formula, space group, case, functional, result, lab value
rhombohedral EuSr2SbO6, #148, -, the free ion's multiplets, theoretical free-ion effective moment per f ion at 300 K 3.1 μ_B, -
tetragonal strontium nickel aluminum silicide (SrNiAl4Si2), #123, -, r2SCAN meta-GGA, crystal density 3.65 g/cm^3; formation energy with respect to competing phases 4 meV atom⁻¹; cohesive energy (E_coh) 4.19 eV atom⁻¹; electronic DOS g(EF) 0.21 per eV per atom, -
hexagonal titanium palladium antimonide (Ti6PdSb2), #189, -, DFT (PBEsol), magnetic moment per atom 0.00 Bohr magnetons per atom, -
GdCCl, C2/m, -, r²SCAN+rVV10, magnetic moment per atom 0.00 Bohr magnetons per atom, -
tetragonal Y-Mg-Cu-Bi compound Y4MgCu2Bi, #140, -, r2SCAN meta-GGA, formation energy from the elements -0.47 eV atom⁻¹, -
tetragonal manganese monogermanide, #123, -, r2SCAN meta-GGA, average volume per atom 15.2 Å^3/atom, -
orthorhombic V-Ni compound VNi2, #63, -, r2SCAN meta-GGA, magnetic moment per atom 0.00 Bohr magnetons per atom, -
tetragonal ordered Zr0.5Ti0.5Rh2Sn, #123, -, r2SCAN meta-GGA, formation energy from the elements -0.81 eV atom⁻¹, -
K2PtSe6, C2/c, no spin, r²SCAN+rVV10, crystal density 4.63 g/cm^3; cohesive energy (E_coh) 3.28 eV atom⁻¹, -
SiCl2, R-3, -, r²SCAN+D4, average volume per atom 28.9 Å^3/atom, "SiCl2 (C2/c): volume 30.35 Å³/atom (293 K, diffraction)"
NaFeP, P4/nmm, no spin, r2SCAN meta-GGA, K0 60 GPa, -
TeO2, P212121, -, r²SCAN+D4, formation energy from the elements -1.10 eV atom⁻¹, TeO2 (P41212): formation enthalpy -322.7 kJ/mol
cubic chromium gallium carbide (Cr3GaC), #221, -, r2SCAN meta-GGA, rigidity modulus 126 GPa; Young modulus 292 GPa, -
CaCuSn, Imm2, -, r2SCAN meta-GGA, average volume per atom 22.1 Å^3/atom, -
triclinic potassium tetrachlorochromate(II), #2, -, r²SCAN+rVV10, crystal density 2.28 g/cm^3; formation energy with respect to competing phases 105 meV atom⁻¹; cohesive energy (E_coh) 3.40 eV atom⁻¹, -
orthorhombic thallium lead indium telluride (Tl3PbInTe3), #42, -, r²SCAN+rVV10, average volume per atom 32.0 Å^3/atom, -